Calculated properties

WC gives Heusler Co2MnGa [Fm-3m] a calculated energy band gap of 0.0 eV. As measured, it has a band gap of 0 eV (a metal, no gap).
HSE06@PBE predicts that KBiHf2O6 [Pmm2] (+1.5% uniaxial strain along [010]) has a calculated energy band gap of 4.8 eV.
PBEsol gives WSSe [P3m1] a calculated energy band gap of 0.4 eV. Experiment gives WSSe (P3m1) an optical gap of 1.9 eV (film, 1 layer, 0 K, photoluminescence).
HSE06@PBE gives BaSr2O3 [P-3m1] (-3% uniaxial strain along [0001]) a calculated energy band gap of 4.3 eV.
HSE03 gives BaAl2ZrO6 [R32] a calculated energy band gap of 4.3 eV.
PBE0 gives GaP [Fmm2] a calculated energy band gap of 1.6 eV. In the lab, GaP (F-43m) shows a band gap of 2.35 eV.
PBE0@PBE predicts that WMoO6 [P21/m] (+1% biaxial strain in the (001) plane) has a calculated energy band gap of 3.5 eV.
HSE06@PBE predicts that AlBNAs [P-6m2] (+1% biaxial strain in the (0001) plane) has a calculated energy band gap of 1.0 eV.
GW (G0W0 from PBE) gives ScInAl2N4 [P3m1] (-1% biaxial strain in the (10-10) plane) a calculated energy band gap of 2.6 eV.
PBEsol gives CaZrCd4Sb4 [P2/m] (-1.5% biaxial strain in the (001) plane, other dimensions held) a calculated energy band gap of 0.0 eV.
HSE06@PBE predicts that CdMgSSe [P3m1] has a calculated energy band gap of 2.1 eV.
HSE06@PBE predicts that scheelite-type silver perrhenate (+3.6% biaxial strain in the (100) plane, other dimensions held) has a calculated energy band gap of 4.1 eV.
PBE gives Zr2Ag [I4/mmm] a calculated energy band gap of 0.0 eV.
HSE06@PBE predicts that Mg2SnSiN4 [Pc] has a calculated energy band gap of 3.4 eV.
PBE0 predicts that In3PAs2 [P3m1] has a calculated energy band gap of 1.0 eV. Measurements on In3PAs2 (alloy, F-43m) find a band gap of 0.7 eV (0 K, transmission edge and photoluminescence).
PBEsol+D3(BJ)-ATM predicts that mercuric oxide (HgO) [P3221] (+1.5% uniaxial strain along [1-100]) has a calculated energy band gap of 1.3 eV. Experiment gives unstrained HgO (Pnma) a band gap of 2.15 eV (300 K).
PBE+D3(BJ) gives zirconium ditelluride (ZrTe2) [P-3m1] (-1% biaxial strain in the (0001) plane) a calculated energy band gap of 0.0 eV.
GFN1-xTB (tight binding) predicts that BN [Fmm2] (+2.4% uniaxial strain along [100]) has a calculated energy band gap of 3.7 eV. Experimentally, unstrained BN (hexagonal, P63/mmc) has a band gap of 5.97 eV (single crystal).
r2SCAN gives iron telluride (FeTe) [Cmcm] (on the lattice of VTe) a calculated energy band gap of 0.0 eV.
HSE06@PBE gives alpha-aluminum hydride (+2% uniaxial strain along [0001]) a calculated energy band gap of 3.1 eV. In experiments on unstrained AlH3 (R-3c), the optical gap is 3.72 eV (powder, UV-vis diffuse reflectance absorption edge).
HSE06@PBE predicts that Al2Ga6Te3Se3S2 [Pm] (at 6 GPa) has a calculated energy band gap of 1.0 eV.
HSE06@PBE gives Mo4SSe6Te [Pm] a calculated energy band gap of 1.0 eV.
LDA gives As2Sb2SeTe5 [Pm] (+1% biaxial strain in the (001) plane, other dimensions held) (remark: doubtful: the k-points may have missed a band edge, or a crossing of bands) a calculated energy band gap of 0.1 eV.
HSE06@PBE gives Mo2S3Se [P3m1] a calculated energy band gap of 1.3 eV. In the lab, Mo2S3Se (alloy, P63/mmc) shows an optical gap of 1.79 eV (1 layer, photoluminescence).